C6H3F3 [C2/c], at 1.5 GPa
functional: HSE06+D3(BJ)
calculated smallest direct gap: 5.597 eV

NaIrS<sub>2</sub> [P-3m1, no. 164]
functional: HISS
calculated smallest direct gap: 3.091 eV
hole mass (harmonic mean over directions): 0.949 m_e
shear modulus (Hill average): 46.60 GPa
Young's modulus (Hill average): 118.1 GPa
elastic constant C11: 203.6 GPa
elastic constant C12: 65.43 GPa

Pb<sub>2</sub>SnTi<sub>3</sub>O<sub>9</sub> [P4/mmm, no. 123]
functional: DFT-HSE06
calculated smallest direct gap: 2.364 eV

SrSbS<sub>4</sub> [P-1, no. 2]
functional: AK13
calculated smallest direct gap: 1.529 eV

ordered Ba<sub>0.5</sub>Ca<sub>0.5</sub>Cd<sub>2</sub>As<sub>2</sub> [Cmmm, no. 65]
functional: DFT-HSE06
calculated smallest direct gap: 0.155 eV
median energy of the optical transitions: 2.925 eV

Ti5Pt4NiGe5 [R3m]
functional: AM05
calculated smallest direct gap: 1.224 eV

bromellite (BeO), +5.4% [11-20]/[1-100] shear strain
functional: WC
calculated smallest direct gap: 7.155 eV
experiment: unstrained BeO (P63mc): band gap = 10.5 eV

AgNaZnSiTe<sub>4</sub> [I-4, no. 82], using the AgCuZnSiTe<sub>4</sub> cell parameters
functional: DFT-HSE06
calculated smallest direct gap: 1.413 eV

2H-LiTaS<sub>2</sub>, ε_[1-100] = -0.5%, uniaxial
functional: rSCAN
calculated smallest direct gap: 1.758 eV

ordered Hf<sub>0.75</sub>Ti<sub>0.25</sub>O<sub>2</sub> [Pm-3m, no. 221]
functional: evGW0@r2SCAN
calculated smallest direct gap: 3.452 eV

GaAsAl<sub>4</sub>N<sub>2</sub>P<sub>4</sub> [Cm, no. 8]
functional: DFT-HSE06
calculated smallest direct gap: 1.959 eV

C<sub>8</sub>H<sub>22</sub>N<sub>2</sub>O<sub>20</sub> [P-1, no. 2], pressure: 4.5 GPa
functional: optB86b-vdW
calculated smallest direct gap: 3.063 eV
experiment: C8H22N2O20 (P-1) at ambient pressure: optical gap = 4.01 eV

MgBi<sub>2</sub>O<sub>4</sub> [C2/m, no. 12]
functional: DFT-HSE06
calculated smallest direct gap: 3.309 eV

K2CdTiO4 [I-4]
functional: GW (G0W0 from r2SCAN)
calculated smallest direct gap: 5.103 eV

ordered Sn<sub>0.25</sub>Ge<sub>0.5</sub>Si<sub>0.25</sub>Se<sub>2</sub> [P-4, no. 81], +1% (100) biaxial strain, out-of-plane dimension fixed
functional: DFT-HSE06
calculated smallest direct gap: 2.731 eV
energy relative to the unstrained cell: 0.766 meV/atom
mean in-plane stress, positive in tension: 0.481 GPa

Cu<sub>2</sub>MgCl<sub>4</sub> [Aem2, no. 39], pressure: 1 GPa
functional: DFT-r2SCAN
remark: doubtful: this method may have relaxed the cell to another structure than the given one
calculated smallest direct gap: 1.749 eV